K3HCl2 in No. 164, -0.75% uniaxial strain along [11-20]; M05; calculated smallest direct gap 6.212 eV
Pb2SeTe in R-3m; N12; calculated smallest direct gap 0.589 eV [measured: PbSe0.5Te0.5 (alloy, Fm-3m): band gap 0.3 eV (300 K, optical gap)]
ordered Si0.5Ge0.1Sn0.4 in No. 160, at 4 GPa; rev-vdW-DF2; volume 25.3 Å³ per atom
strontium disilicide (SrSi2) in No. 164; rSCAN; calculated band gap 0.00 eV [measured: SrSi2 (SrSi2 type, P4332): band gap 0.04 eV (thermal gap from carrier density at 180-300 K, Hall carrier density)]